Computed values

Compound & Space group & Case & Method & Remark & Result & experimental value \\
\hline
ordered RuGe$_{0.5}$Si$_{0.5}$ & P2$_1$/m & - & PET-OMat-S (machine-learned potential) & - & volume 14 Å³ per atom & - \\
ordered Si$_{0.5}$Ge$_{0.5}$ & Cm & - & PBE+SOC & doubtful: it includes the strain energy of another functional's geometry & formation energy 0.0 eV per atom & - \\
TiWC & P3m1 & under biaxial strain of +1% in the (10-10) plane & TPSS & - & calculated band gap 0.0 eV & - \\
Li$_2$FeP$_2$Se$_6$ & P312 & - & GGA-PBEsol & - & largest spin moment on one atom 3.235 μB & - \\
cubic perovskite RbZnF$_3$ & Pm-3m & (111) in-plane biaxial strain of +1.5%, no out-of-plane cell relaxation & GGA-PBE & - & calculated band gap 3.6 eV & - \\
Ga5P2As2Sb & R3m & -0.8% biaxial strain in the (10-10) plane & GGA-PBE & - & energy relative to the unstrained cell 1.166 meV/atom; mean in-plane stress, positive in tension -0.988 GPa & - \\
Ta$_4$InTe$_4$Se$_4$ & F-43m & - & PET-MAD-S 1.6 (machine-learned potential) & without LO-TO splitting & highest zone-center phonon frequency 233 cm⁻¹ & - \\
In$_3$PSb$_2$ & Fmmm & - & GGA-PBE & doubtful: the cell's symmetry or starting geometry may have kept it from a lower structure & lattice constant a 5.936 Å; lattice constant b 5.943 Å; lattice constant c 18.08 Å; density 6.444 g/cm³; mean distance to the nearest neighbour 2.846 Å & - \\
Cd$_6$Se$_5$Te & Cm & under biaxial strain of -0.8% in the (100) plane & LDA & - & energy relative to the unstrained cell 0.948 meV/atom; mean in-plane stress, positive in tension -0.584 GPa & - \\
δ-ZrH$_2$ & - & - & PET-OMat-S (machine-learned potential) & - & volume 9 Å³ per atom & ZrH2 (I4/mmm): volume = 9.13 Å³/atom (diffraction) \\
Co$_6$AuGe$_4$ & R-3m & - & GGA-PBE & - & lattice constant a 5.076 Å; lattice constant c 19.00 Å & - \\
SnZr3Ge4 & P3m1 & - & PET-MAD-S 1.6 (machine-learned potential) & without LO-TO splitting & highest zone-center phonon frequency 267 cm⁻¹ & - \\
CsRbPb$_2$Cl$_6$ & P4/mmm & - & GGA-PBE & - & formation energy -1.6 eV per atom & - \\
Bi$_2$Mn$_2$Ga$_2$O$_9$ & Pbam & - & r²SCAN & - & calculated gap between filled and empty bands at the mesh's k-points, which can be wider than the band gap (0 if under 0.1 eV) 0.92 eV & - \\
LaHg$_3$ & Pm-3m & - & GGA-PBEsol & - & elastic constant C44 25.00 GPa; Poisson's ratio (Hill average) 0.372; longitudinal speed of sound in a polycrystal 2.613 km/s; transverse speed of sound in a polycrystal 1.179 km/s; elastic Debye temperature 134.5 K & - \\
wurtzite ZnS & - & uniaxial [0001] strain of +1%, laterally clamped & GGA-PBEsol & - & energy relative to the unstrained cell 0.488 meV/atom; uniaxial stress, positive in tension 1.465 GPa & - \\
ordered Mg$_{0.5}$Zn$_{0.5}$I$_2$ & P2/m & - & PBE+D3(BJ) & - & bulk modulus 19 GPa & - \\
double perovskite Cs$_2$AgInF$_6$ & Fm-3m & [001] axis strained uniaxially by -3% & HSE06@PBE & - & calculated band gap 3.9 eV & - \\
ordered GaP$_{0.2}$Sb$_{0.8}$ & P4/mmm & 1.5 GPa & LDA & doubtful & density of states within about 0.2 eV of the Fermi level 0.447 states/eV per atom & - \\
PbZnS$_2$ & R-3m & - & GGA-PBEsol & - & volume 20 Å³ per atom & - \\
ZrTiWSi6 & P2 & - & PET-OMAD-S (machine-learned potential) & - & lowest optical phonon at the zone centre (negative if imaginary) 127.0 cm⁻¹ & - \\
Ag$_2$GeS$_3$ & Cc & - & GGA-PBE & - & mean distance from the Ag site to its 4 nearest neighbours 2.566 Å & - \\
PbHfO$_3$ & P4mm & - & GGA-PBEsol & - & energy relative to the Pm-3m structure -27.03 meV/atom & - \\
Pb3TiO5 & I4/mcm & - & WC & - & calculated band gap 1.6 eV & - \\